## Ca5Zn4Ge [P4/mmm], (110) surface, 10.1 Å film
DFT-r2SCAN results
average nearest-neighbor distance ⟨dNN⟩: 3.011 Å
slab thickness between the outermost nuclei: 8.143 Å
closest atom–atom distance: 2.968 Å

## Au2 Cu1 [#139], point defect Hg_{Au}, sublattice concentration 1/18
PBEsol+D3(BJ)-ATM results
remark: doubtful
ΔE_sub: 0.13 eV

## Ru2 Sn1 Zr1 [#225], point defect In_{Sn}, sublattice concentration 1/8
r2SCAN+SOC results
density of states N(E) averaged over approximately EF ± 0.4 eV: 0.242 states/eV per atom

## Pd1 Sc1 [#63]
MS-PBEl results
remark: doubtful: it includes the strain energy of another functional's geometry
E_form: -0.90 eV/atom
experimental value: Pd1 Sc1 (Pm-3m): formation enthalpy -179 kJ/mol